Simulation summary

## ordered Hf₀.₂₅Zr₀.₇₅O₂ (Pmm2)
DFT-PBE results
E_f: -3.45 eV/atom

## Ba2TiSi2O8 (P4bm), -0.75% biaxial strain in the (100) plane
PET-MAD-S 1.6 (machine-learned potential) results
V/N: 14.6 Å³/atom
measured: unstrained Ba2TiSi2O8 (P4bm): volume = 16.17 Å³/atom (diffraction)

## WHfN₂ (P6̄)
SevenNet-l3i5 (machine-learned potential) results
V/N: 11.8 Å³/atom

## PdSr₂O₃ (Immm), under biaxial strain of +3.6% in the (001) plane
DFT-PBE results
energy relative to the unstrained structure: 22.75 meV per atom
average in-plane normal stress (+ tensile, − compressive): 6.139 GPa